Computed values

Task: estimate the r2SCAN result for tetragonal Ac1 Na1 Pb2 S4 in I4/mmm.
Answer: unit cell dimension a 5.979 Å and lattice constant c 12.01 Å

Task: estimate the HSE06 result for a Ge-on-S substitution in černýite (copper cadmium tin sulfide) (1 out of 16).
Answer: computed highest occupied to lowest unoccupied eigenvalue gap 0.000 eV

Task: estimate the SevenNet-l3i5 (machine-learned potential) result for a neutral vacancy on the P sublattice (site 1 of 2) in In<sub>7</sub>P<sub>2</sub>As<sub>4</sub>Sb in R3m (42-atom cell, μ<sub>i</sub> = μ<sub>i</sub>(pure element)).
Answer: ΔE<sub>f</sub> 1.84 eV

Q: What does SCAN+rVV10 give for a neutral vacancy on the Zr sublattice in ZrRhNiIn in F-43m (32-atom cell, μ<sub>i</sub> = μ<sub>i</sub>(pure element)) (remark: doubtful: it includes the strain energy of another functional's geometry)?
A: The ΔE<sub>f</sub> is 3.80 eV.

Task: estimate the HSE06+D3(BJ) result for HfTe3 in P21/m.
Answer: formation energy -0.78 eV atom⁻¹

Task: estimate the HISS+SOC result for magnesium telluride (MgTe) in Pmmn.
Answer: computed direct gap E<sub>g</sub>,dir 3.350 eV
In the lab, MgTe (F-43m) shows a band gap of 3.6 eV.

Q: What does r2SCAN+rVV10 give for a (100)-oriented surface of Co<sub>2</sub>Ge<sub>3</sub>O<sub>8</sub> in C2/m (t<sub>film</sub> = 9.5 Å) (remark: doubtful: it includes the strain energy of another functional's geometry)?
A: The surface formation energy is 0.90 J m⁻².

Q: What does HISS give for MgZrN<sub>2</sub> in I4<sub>1</sub>/amd?
A: The computed bandgap is 2.19 eV.

Q: What does TM give for a neutral vacancy on the Al sublattice in Pt<sub>5</sub>AlSn in P4/mmm (28-atom cell, μ<sub>i</sub> = μ<sub>i</sub>(pure element)) (remark: doubtful: it includes the strain energy of another functional's geometry)?
A: The ΔE<sub>f</sub> is 4.61 eV.

Task: estimate the mBEEF result for MoVS3Se in Pmm2.
Answer: DOS within ~0.4 eV of E<sub>F</sub> 0.487 states/eV per atom

Q: What does r2SCAN give for a (110)-oriented surface of Sc<sub>3</sub>Pd<sub>2</sub>Cu in P4/mmm (t<sub>film</sub> = 9.2 Å)?
A: The computed bandgap is 0.00 eV.

Q: What does HSE06 give for Sr substituting for Ba in BaPbSn2O6 in Pmm2 (1 in 4)?
A: The computed largest energy gap near the Fermi level is 2.802 eV and the computed highest occupied to lowest unoccupied eigenvalue gap is 2.802 eV.

Q: What does PBEsol give for a neutral vacancy on the Ga sublattice (site 2 of 2) in gallium(III) oxide (Ga<sub>2</sub>O<sub>3</sub>) in Ia-3 (40-site supercell)?
A: The net magnetic moment of the simulation cell (spin only) is 3 μ_B and the maximum spin magnetic moment on a single atom is 0.246 μ_B.

Task: estimate the r2SCAN+rVV10 result for a (110)-oriented surface of NbNiCuAl in F-43m (t<sub>film</sub> = 6.3 Å).
Answer: electron work function 4.67 eV

Q: What does PBEsol give for a (110)-oriented surface of RuIr<sub>2</sub>Co in P4/mmm (t<sub>film</sub> = 3.8 Å) (remark: doubtful)?
A: The net magnetization is 0.33 μ_B/atom.

Q: What does rev-vdW-DF2 give for a sheet of orthorhombic Sb2Se3 in Pnma (1 layer)?
A: The VBM depth below vacuum is 5.40 eV.
Experimentally, Sb2Se3 (orthorhombic, Pbnm setting, Pnma) has an ionisation energy of 5.13 eV ((100) face, XPS valence band edge and secondary electron cut-off).